DFT results

crystal & symmetry & system & functional & remark & result & expt. \\
\hline
orthorhombic Mg2Cd3S4Se & Imm2, #44 & - & GGA-PBEsol & - & calculated density 5.086 g/cm3; mean nearest-neighbor separation 2.644 Å; cell parameter a 3.793 Å; b lattice parameter 5.372 Å; c lattice constant 19.01 Å; average of the 6 shortest interatomic distances from the Cd site 2.701 Å & - \\
hexagonal Al5C3N & P6_3/mmc, #194 & under uniaxial strain of +1% in the [0001] direction & GGA-PBEsol & - & cell parameter a 3.326 Å; c lattice constant 21.04 Å; calculated density 3.047 g/cm3; mean nearest-neighbor separation 1.959 Å; shortest N nearest-neighbour distance 1.920 Å; longest N bond length in the first coordination shell 2.024 Å & unstrained Al5C3N (P63mc): density = 3.039 g/cm³ (X-ray density, X-ray diffraction) \\
hexagonal VTiGe2 & P-6m2, #187 & - & LDA & - & V/N 14.5 Å^3/atom & - \\
CdMnO2 & C2/m & +1.6% uniaxial strain along [100], other dimensions held & GGA-PBE & - & magnetic moment 0.00 Bohr magnetons per atom & - \\
tetragonal InBa2NbO6 & P4/mmm, #123 & at p = 3 GPa & r²SCAN & - & V/N 14.2 Å^3/atom & - \\
Ga5PSb4 & P4/mmm & at 4.5 GPa & LDA & - & V/N 19.3 Å^3/atom & - \\
hexagonal Na2CO3 & - & under biaxial strain of +1.5% in the (0001) plane & WC & - & calculated E_g (direct) 3.239 eV & - \\
trigonal Se & P3_121, #152 & - & r2SCAN+rVV10 & - & Voigt–Reuss–Hill shear modulus 11.36 GPa; VRH Young's modulus 28.82 GPa; C11 22.61 GPa; C12 8.48 GPa; C13 21.40 GPa & shear modulus = 6.6 GPa (trigonal gray, polycrystal), Young's modulus = 23.4 GPa (trigonal, isotropic value calculated from elastic data), C11 = 18.7 GPa (hexagonal, single crystal, 300 K), C12 = 6.6 GPa (at room temperature, on a single crystal), C13 = 26.2 GPa (hexagonal, single crystal, 300 K) \\
PHF2 & P212121 & - & HSE06@PBE & - & calculated energy band gap 4.22 eV & - \\
tetragonal CuSe & P4/nmm, #129 & uniaxial [110] strain of +1.6%, laterally clamped & PBE+D3(BJ) & - & N(E) within ~0.2 eV of E_F 0.697 states/eV per atom; mean Fermi velocity ⟨v_F⟩ 4.591 10⁵ m/s; strain energy 0.937 meV/atom; longitudinal stress in uniaxial tension (+) or compression (−) 1.243 GPa & - \\
Lu2RuFeSi2 & P-4m2 & - & TPSS & - & N(E) within ~0.2 eV of E_F 0.698 states/eV per atom & - \\
Y2GeSiO7 & Cm & - & LDA & doubtful & harmonic mean of the directional hole effective masses 2.964 m0 & - \\